First-principles data

1. FeCo4Pt (P6/mmm, #191): PET-OMat-S (machine-learned potential) average volume per atom 12 Å³ per atom
2. Nb6MnMg (Pm-3, #200), uniaxial [111] strain of -2.4%, laterally clamped: r2SCAN+SOC electronic density of states near the Fermi level (within about 0.2 eV) 0.675 states/eV per atom, strain energy per atom 6.690 meV per atom, σ_uniaxial (tensile > 0) -5.256 GPa
3. Cs2SnClBr5 (I4mm, #107): PBEsol average volume per atom 34 Å³ per atom
4. C10H6Tl2F4N4 (C2/m, #12): LDA (remark: doubtful) hole effective mass (harmonic mean over directions) 2.433 m0
5. tetragonal BIT, at p = 2.5 GPa: PBEsol E_onset (α = 10 μm⁻¹) 3.121 eV, optical reflectivity at a wavelength of 589 nm 26.36 %, refractive index at a wavelength of 589 nm 3.111, k at 589 nm 0.000, refractive index at a wavelength of 193 nm 2.250, k at 193 nm 2.343 [measured: Bi4Ti3O12 (phase not stated) at ambient pressure: refractive index = 2.59 (single crystal)]
6. wurtzite-derived Zn2PN3, biaxial ε_∥ = -1%, (001) plane: r²SCAN strain energy per atom 2.769 meV per atom, mean in-plane stress σ_∥ (positive = tensile) -4.170 GPa
7. MnNi2Al3 (P4/mmm): r²SCAN formation energy -0.6 eV/atom
8. K4Ca4AsP3 (Amm2, #38): r²SCAN average volume per atom 32 Å³ per atom
9. ordered GaSb0.25P0.75 (P6_3mc, #186): LDA average volume per atom 22 Å³ per atom
10. NaAs4N3O6 (P6/mmm, #191): SOGGA hole effective mass (harmonic mean over directions) 1.740 m0, median energy of optical transitions 6.865 eV
11. In4AlN3P2 (Cm, #8): PET-OMAD-S (machine-learned potential) K_0 103 GPa
12. Ca4FeNi2C5 (C2/m), -3% biaxial strain in the (001) plane: PBEsol (remark: not the ground state) average volume per atom 15 Å³ per atom
13. SiBr4 (silicon(IV) bromide) (I-43m, #217), at p = 0.5 GPa: r²SCAN electron effective mass m* 1.14 m0
14. HfZr2VS8 (C222): LDA (remark: doubtful: it includes the strain energy of another functional's geometry) formation energy -1.3 eV/atom
15. K3AlF6 (tripotassium hexafluoroaluminate) (Fm-3m, #225), biaxial ε_∥ = +1%, (001) plane: PBEsol calculated VBM–CBM gap 6.4 eV
16. NbIrPb (F-43m, #216): M06 calculated VBM–CBM gap 2.0 eV
17. TiCo4Al3 (I4/mmm, #139), at p = 9 GPa: r²SCAN electronic density of states near the Fermi level (within about 0.2 eV) 0.461 states/eV per atom, spin polarization around the Fermi energy 72.48 %, largest on-site spin moment 0.480 μ_B
18. BeCd3SeTe3 (Cm, #8): PBEsol calculated VBM–CBM gap 0.8 eV
19. CuMoO4 (Cmcm): PBEsol average volume per atom 13 Å³ per atom [measured: CuMoO4 (P-1): volume = 11.13 Å³/atom (diffraction)]
20. Ca2CuO3 (dicalcium cuprate) (Immm, #71), at p = 15 GPa: WC average volume per atom 11 Å³ per atom [measured: Ca2CuO3 (Immm) at ambient pressure: volume = 12.56 Å³/atom (diffraction)]
21. Rb2Ag2HfO4 (C222): HSE06 calculated lowest direct band-gap energy E_dir 2.776 eV, hole effective mass (harmonic mean over directions) 1.417 m0
22. Rb2CoF4 (I4/mmm, #139), +2% uniaxial strain parallel to [110]: PET-OMat-S (machine-learned potential) strain energy per atom 1.252 meV per atom, σ_uniaxial (tensile > 0) 1.107 GPa
23. TaW2Mo8 (C2/m, #12): PBEsol Debye temperature (elastic) 425.0 K
24. Nb5W4 (I4/mmm), -0.5% biaxial strain in the (001) plane: MACE-MPA-0 (machine-learned potential) strain energy per atom 1.332 meV per atom, mean in-plane stress σ_∥ (positive = tensile) -2.439 GPa
25. ZnO (zinc monoxide) (P3m1, #156), +1.2% uniaxial strain parallel to [11-20]: DD-RSH-CAM E_onset (α = 10 μm⁻¹) 3.419 eV, optical reflectivity at a wavelength of 589 nm 9.733 %, refractive index at a wavelength of 589 nm 1.907, k at 589 nm 0.000, refractive index at a wavelength of 193 nm 1.847, k at 193 nm 0.330 [measured: unstrained ZnO (phase not stated): refractive index = 2.01 (at 589 nm, hexagonal)]
26. Cu2NiSn (P4/mmm, #123): HISS K_0 136 GPa
27. Hg6S2SeTe3 (P3m1): r²SCAN crystal density 7.617 g/cm^3, average nearest-neighbour interatomic distance 2.670 angstrom, lattice parameter a 4.454 angstrom, mean bond length between the Hg site and its 4 nearest neighbours 2.737 angstrom
28. Nb4Mo2Si3Ge (Immm): PBEsol formation energy -0.6 eV/atom
29. HfTa4Fe (C2/m, #12): PBEsol lowest zone-center optical phonon frequency (negative if imaginary) 92.27 cm-1
30. Ni2Ge (dinickel germanide) (P4/nmm, #129): PBEsol average volume per atom 12 Å³ per atom
31. Hf6CoSe2 (P-62m, #189), uniaxial [1-100] strain of +2.4%, laterally clamped: r²SCAN electronic density of states near the Fermi level (within about 0.2 eV) 0.496 states/eV per atom, strain energy per atom 6.889 meV per atom, σ_uniaxial (tensile > 0) 4.906 GPa
32. TaNi4 (R-3m, #166): PBEsol lowest zone-center optical phonon frequency (negative if imaginary) 67.01 cm-1